CdLaScO4 (space group I4mm) was studied in SCAN, where its directionally averaged hole effective mass (harmonic mean) equals 1.157 mₑ.

Within DFT (LDA), fluorite-type CoSi2 (-1.2% uniaxial strain along [111]) is found to have a V/N of 12.2 A^3/atom. In experiments on unstrained CoSi2 (Fm-3m), the volume is 12.87 Å³/atom (diffraction).